- Ba4CoS5 (space group P2_1/m): hybrid DFT (HSE06) calculated minimum direct band gap 2.07 eV, ρ 4.34 g/cc
- CsLaSn4S10 (space group P-1): hybrid DFT (HSE06) calculated minimum direct band gap 2.30 eV
- MnCoSi3 (space group P-4c2): DFT (r2SCAN) calculated minimum direct band gap 0.79 eV
- Y3Si6N11 (space group P4bm): hybrid DFT (HSE06) calculated minimum direct band gap 4.34 eV
- MgAlSiN3 (space group Cc): hybrid DFT (HSE06) calculated minimum direct band gap 5.82 eV, ρ 3.20 g/cc, energy relative to the most stable decomposition products 1 meV/atom
- KLaVWO6 (space group R-3): hybrid DFT (HSE06) calculated minimum direct band gap 1.49 eV, ρ 6.74 g/cc
- AcInSeS (space group I-4m2): hybrid DFT (HSE06) calculated minimum direct band gap 0.93 eV
- MnCrF7 (space group C222_1): r2SCAN+U+rVV10 calculated minimum direct band gap 2.37 eV
- CuCdO2 (space group I41/amd): DFT (r2SCAN) calculated minimum direct band gap 0.84 eV
- ZnV2OTe2 (space group I-4m2): hybrid DFT (HSE06) calculated minimum direct band gap 0.71 eV
- Li2Ba4MgIrO6F6 (space group I4/mmm): hybrid DFT (HSE06) calculated minimum direct band gap 2.39 eV
- GeSe2S (space group P3_221): hybrid DFT (HSE06) calculated minimum direct band gap 2.58 eV
- Cd3SnP2S2 (space group P-4): r2SCAN+rVV10 calculated minimum direct band gap 0.87 eV
- YB3O6 (space group Ibam): hybrid DFT (HSE06) calculated minimum direct band gap 7.20 eV
- Ca3SiSe5 (space group P2_1): DFT (r2SCAN) calculated minimum direct band gap 2.48 eV
- ScPS4 (space group P21/c): hybrid DFT (HSE06) calculated minimum direct band gap 3.21 eV
- BiRuO3(OH)2 (space group Cc): DFT (r2SCAN) calculated minimum direct band gap 0.65 eV
- Mg3MnScN4 (space group P2/m): DFT (r2SCAN) calculated minimum direct band gap 0.42 eV
- NbSeO4 (space group P-1): r2SCAN+rVV10 calculated minimum direct band gap 0.86 eV
- As9F (space group P-3): hybrid DFT (HSE06) calculated minimum direct band gap 1.39 eV
- Cs4(CN)I3 (space group Cm): hybrid DFT (HSE06) calculated minimum direct band gap 5.00 eV
- BaMgAsF (space group P4/nmm): hybrid DFT (HSE06) calculated minimum direct band gap 2.20 eV, calculated band gap including spin-orbit coupling 2.10 eV
- BaYO(BO3) (space group Ama2): DFT (r2SCAN) calculated minimum direct band gap 4.28 eV
- Mg5(BO3)3F (space group Pnma): hybrid DFT (HSE06) calculated minimum direct band gap 7.56 eV
- Zn2ZrS4 (space group Pnnm): r2SCAN+rVV10 calculated minimum direct band gap 1.21 eV
- TiP2S6 (space group Fdd2): r2SCANh calculated minimum direct band gap 2.33 eV, ρ 2.12 g/cc, energy relative to the most stable decomposition products -46 meV/atom
- Na14(Se3)(PO4)4 (space group P1): DFT (r2SCAN) calculated minimum direct band gap 2.02 eV
- BaMn3S4 (space group P3_121): hybrid DFT (HSE06) calculated minimum direct band gap 3.44 eV, ρ 3.60 g/cc
- CoAuO2 (space group P6_3/mmc): hybrid DFT (HSE06) calculated minimum direct band gap 2.43 eV
- In2NbO5 (space group P21/c): DFT (r2SCAN) calculated minimum direct band gap 2.65 eV
- Ra2Ba4Au3Sb3 (space group P-3m1): r2SCAN+rVV10 calculated minimum direct band gap 1.08 eV
- wolframite-type MgMoO4 (space group P2/c): hybrid DFT (HSE06) calculated minimum direct band gap 3.95 eV [lab value: MgMoO4 (C2/m): optical gap 4.97 eV (the energy at which the edge's Urbach tails converge, from 100 to 500 K, by optical absorption, on a single crystal)]